First-principles data

rhombohedral MgGeN2 (space group #166); HSE06@PBE; calculated minimum vertical band gap: 4.098 eV; vs experiment: MgGeN2 (Pna21): band gap 4.28 eV (film, optical transmittance)